Formula  Symmetry  Case  Method  Result  measured
CuSnO2  P4mm, No. 99  under biaxial strain of +1.5% in the (001) plane  rev-vdW-DF2  lattice constant a 3.907 Å; lattice constant c 4.069 Å; density 5.726 g/cm³; mean distance to the nearest neighbour 2.051 Å; shortest distance from Cu to its first shell of neighbours 1.978 Å; longest distance from Cu to its first shell of neighbours 1.978 Å  -
NaZnSb  P4/nmm  -  DFT (r2SCAN)  lattice constant a 4.427 Å; lattice constant c 7.427 Å; density 4.795 g/cm³; mean distance to the nearest neighbour 2.919 Å  a = 4.42, c = 7.478 Å (tetragonal PbClF (Cu2Sb) type, single crystal, 173 K, single-crystal X-ray diffraction)
CdHgS2  R3m, No. 160  under biaxial strain of -2.4% in the (0001) plane  DFT (r2SCAN)  lattice constant a 4.084 Å; lattice constant c 20.90 Å; density 6.224 g/cm³; mean distance to the nearest neighbour 2.533 Å; shortest distance from S to its first shell of neighbours 2.529 Å; longest distance from S to its first shell of neighbours 2.553 Å  -
trigonal Te  P3221  -  DFT (PBE)  lattice constant a 4.489 Å; lattice constant c 5.949 Å; density 6.121 g/cm³; mean distance to the nearest neighbour 2.885 Å  a = 4.457, c = 5.927 Å (A8, hexagonal, 298 K), density = 6.25 g/cm³ (metallic, 293 K)
YScAl2N4  Cm, No. 8  -  DFT (r2SCAN)  lattice constant a 10.28 Å; lattice constant b 3.075 Å; lattice constant c 5.612 Å; density 4.605 g/cm³; mean distance to the nearest neighbour 2.058 Å; β of the conventional cell 97.56 °  -
In2AlGaO6  R3  at 6 GPa  DFT (PBEsol)  lattice constant a 5.170 Å; lattice constant c 13.36 Å; density 6.804 g/cm³; mean distance to the nearest neighbour 1.940 Å; shortest distance from Al to its first shell of neighbours 1.875 Å; longest distance from Al to its first shell of neighbours 1.963 Å  -
RuCuGa4  Pmmm, No. 47  under biaxial strain of +1.5% in the (001) plane  DFT (LDA)  lattice constant a 3.187 Å; lattice constant b 4.405 Å; lattice constant c 6.494 Å; density 8.076 g/cm³; mean distance to the nearest neighbour 2.516 Å; shortest distance from Cu to its first shell of neighbours 2.515 Å  -
Si2GeO6  C2, No. 5  -  DFT (PBEsol)  lattice constant a 8.665 Å; lattice constant b 4.932 Å; lattice constant c 5.511 Å; density 3.170 g/cm³; mean distance to the nearest neighbour 1.639 Å; β of the conventional cell 90.66 °  -
hexagonal molybdenum(IV) telluride  -  under biaxial strain of -1.5% in the (0001) plane  rev-vdW-DF2  lattice constant a 3.481 Å; lattice constant c 14.17 Å; density 7.839 g/cm³; mean distance to the nearest neighbour 2.722 Å; shortest distance from Mo to its first shell of neighbours 2.722 Å; longest distance from Mo to its first shell of neighbours 2.722 Å  unstrained MoTe2 (C7, P63/mmc): a = 3.51, c = 14 Å; unstrained MoTe2 (hexagonal, P63/mmc): density = 7.7 g/cm³ (298 K)
lithium tellurite  C2/c, No. 15  under biaxial strain of -1.2% in the (001) plane  PBE+D3(BJ)  lattice constant a 4.941 Å; lattice constant b 9.429 Å; lattice constant c 13.18 Å; density 4.120 g/cm³; mean distance to the nearest neighbour 1.892 Å; shortest distance from Li to its first shell of neighbours 1.905 Å  -
BaSr2Ti3O9  P-3m1, No. 164  -  DFT (PBEsol)  lattice constant a 5.543 Å; lattice constant c 6.782 Å; density 5.522 g/cm³; mean distance to the nearest neighbour 2.116 Å; shortest distance from Sr to its first shell of neighbours 2.732 Å; longest distance from Sr to its first shell of neighbours 2.781 Å  -
carborundum  Amm2, No. 38  -  DFT (PBEsol)  lattice constant a 3.087 Å; lattice constant b 6.287 Å; lattice constant c 8.968 Å; density 3.061 g/cm³; mean distance to the nearest neighbour 1.792 Å; shortest distance from C to its first shell of neighbours 1.639 Å  SiC (phase not stated): density = 3.16 g/cm³ (ceramic, 293 K, sintered)